- TiPb3O5 in No. 4, sodium interstitial defect (Na_i): the study of a defect in HSE06 (with r²SCAN's lattice and size correction) EC − ED (HSE06) 0.87 eV, HSE06 acceptor ionisation energy of the defect, measured from the top of the valence band 2.71 eV, ionisation energy of the defect's deepest level with respect to the nearer band edge (HSE06) 0.87 eV
- HfTi3N4 in Cmmm: DFT-r2SCAN K0 285 GPa
- Y2O2(O2) in C2/m: DFT-HSE06 computed Eg 5.74 eV
- Hf15TcO32 in Cm: DFT-r2SCAN K0 245 GPa
- Cd2Ge2SbP3 in No. 5: G0W0 with spin-orbit coupling computed Eg 1.03 eV
- LaCN2F in No. 63: DFT-HSE06 computed smallest direct gap 3.95 eV, computed SOC-corrected band gap 3.95 eV
- SnBeP2 in No. 122: evGW0 from r²SCAN Eg^dir (evGW₀) 1.97 eV
- SnSe2 in No. 140, (111) slab: r²SCAN+rVV10 γ_surf 0.33 J/m2
- Pt5ScSi in No. 123: DFT-r2SCAN shear modulus G 92 GPa, Young modulus 243 GPa
- MnMoAs2 in No. 11, (101) slab: DFT-r2SCAN ΔE_ads of undissociated H2O at the r²SCAN level -0.66 eV
- Nb4Bi5AgO18 in No. 8: DD-r²SCANH with spin-orbit coupling computed Eg 3.69 eV
- Lu3As2Se in P-3m1: r²SCAN+rVV10 elongation of the equilibrium morphology 1, flatness of the equilibrium crystal shape 1.03, surface area fraction of the dominant form on the equilibrium crystal shape 93 %, area-averaged γ of the equilibrium crystal shape (ECS) 0.939 J/m2, formation energy E_f of 5 nm NPs -1.620 eV per atom, ECS sphericity 0.82
- Bi2InTe in No. 123, (001) slab: r²SCAN+rVV10 γ_surf 0.44 J/m2
- AlPd4Si in No. 62: DFT-r2SCAN mass density 9.13 g cm⁻³, E_compound − E_competing phases 35 meV/atom, atomisation energy per atom 4.83 eV per atom, N(EF) 0.29 per eV per atom
- ZnRhLa in No. 62: r²SCAN+rVV10 formation energy from the elements -0.68 eV per atom
- MgCr2O4 in Fd-3m: DFT-HSE06 computed Eg 4.77 eV; vs measured: MgCr2O4 (Fd-3m): optical gap = 1.95 eV (nanostructure, diffuse reflectance)
- Sc2BC2 in No. 139: a learned potential, quasi-harmonic to first order, on a structure that the potential relaxed and DFT didn't MLIP-predicted CLTE at T = 300 K, averaged over the three axes 6.3 ppm/K, average linear CTE (300–1000 K, MLIP) 7.8 ppm/K, average Grüneisen parameter at 300 K from a machine-learning potential 1.16, MLIP-predicted isochoric thermal pressure coefficient at 300 K 2.82 MPa/K, linear thermal expansion coefficient along the a axis at 300 K from a machine-learning potential 7.7 ppm/K, coefficient of thermal expansion in the b direction at 300 K calculated with a machine learning interatomic potential 7.7 ppm/K
- La3PI3 in No. 214: DFT-r2SCAN K0 35 GPa
- Sc3GaN in Pm-3m: phonons alone in r²SCAN, at 300 K electron mean free path λ at 300 K (r2SCAN) 9.1 nm
- Zn8Cu5 in No. 217: DFT-PBEsol K0 128 GPa; vs measured: bulk modulus = 121 GPa (synchrotron powder XRD in a diamond anvil cell to 50 GPa)
- SnP4O12 in No. 60: DFT-r2SCAN mass density 3.02 g cm⁻³, E_compound − E_competing phases 19 meV/atom, atomisation energy per atom 5.16 eV per atom
- Al2V5C3 in No. 166: DFT (LDA) spin-fluctuation repulsion μs 0.22
- Ti5GeSb2 in No. 140: DFT-r2SCAN mass density 6.57 g cm⁻³, E_compound − E_competing phases -23 meV/atom, atomisation energy per atom 4.71 eV per atom, N(EF) 0.80 per eV per atom
- HgPt2Se3 in P-3m1: r²SCAN+rVV10 shear modulus G 27 GPa, Young modulus 72 GPa